According to MACE-MPA-0 (machine-learned potential), ordered SrHf0.5Zr0.5O3 in I4/m, No. 87 has a volume per atom of 14.2 Å3/atom.

According to GFN1-xTB (tight binding), Ga3PAs2 in Cm has a volume per atom of 23.5 Å3/atom.

At the MACE-MPA-0+D3(BJ) (machine-learned potential) level, InGa2AlO6 in R3 shows a volume per atom of 10.2 Å3/atom.

At the rev-vdW-DF2 level, MoReTe4 in C2/m (-1.2% uniaxial strain along [010]) shows a volume per atom of 25.4 Å3/atom.

At the r²SCAN level, Ge3C in C2/m shows a volume per atom of 16.8 Å3/atom.

According to MACE-MPA-0 (machine-learned potential), FePtNi6 in P4/mmm, No. 123 (+2% axial strain in the [110] direction) has a volume per atom of 11.8 Å3/atom.

According to GGA-PBEsol, Lu4CoSn8 in Pmm2, No. 25 (biaxial ε_∥ = -0.5%, (001) plane) has a volume per atom of 23.0 Å3/atom.

In experiments on SrCl2 (Fm-3m), the volume is 28.30 Å³/atom (diffraction). According to GGA-PBE, cubic SrCl2 has a volume per atom of 29.0 Å3/atom.